PdAgBe4 intermetallic (F-43m); PBEsol; density 6.80 g/cm³; states at Fermi level 0.25 per eV per atom
yttrium nickel aluminum silicide YNiAlSi (Cmcm); r²SCAN; volume 17.1 Å³ per atom
VRe intermetallic (Pm-3m); PBEsol; phonon-limited resistivity at 300 K along the best direction 9.22 μΩ cm; ratio of the highest to the lowest resistivity by direction 1.00; resistivity at 300 K of a square wire 8 nm wide 21.3 μΩ cm
chalcopyrite AgGaTe2, element: Ag; a learned potential, harmonic, on a structure that the potential relaxed and DFT didn't; lowest optical phonon at Γ (negative if imaginary) by a learned potential 28 cm⁻¹; highest phonon at Γ without the LO shift by a learned potential 211 cm⁻¹; lowest phonon among the waves that double the cell (negative if imaginary) by a learned potential 27 cm⁻¹; most imaginary phonon (negative, or 0 if there is none) by a learned potential 0 cm⁻¹; top of the phonon spectrum by a learned potential 225 cm⁻¹; mean phonon frequency by a learned potential 120 cm⁻¹
actinium thorium phosphide AcThP2 (R-3m); r²SCAN; energy of formation -1.74 eV per atom
Li2RhIr intermetallic (Pnma); r2SCAN+rVV10; volume 13.0 Å³ per atom
LiZr3PO5 (P3m1); r2SCAN, on the structure from HSE06; electronic permittivity in r2SCAN 7.56
Y2ONCl (P3m1); r2SCAN+D4; density 4.62 g/cm³; energy above competing phases 51 meV/atom
ScRhPtZn intermetallic (F-43m); r²SCAN; net moment 0.00 μB per atom
BiSeBr (Pnma); r2SCAN+rVV10 (remark: without LO-TO splitting); top optical phonon 191 cm⁻¹ [experiment: BiSeBr (Pnma): highest zone-centre phonon 180 cm⁻¹ (film, Raman)]
NaLiSO4 (P31c); r²SCAN; volume 12.8 Å³ per atom
Rb2MgSiO4 (I-4); LDA; density 3.98 g/cm³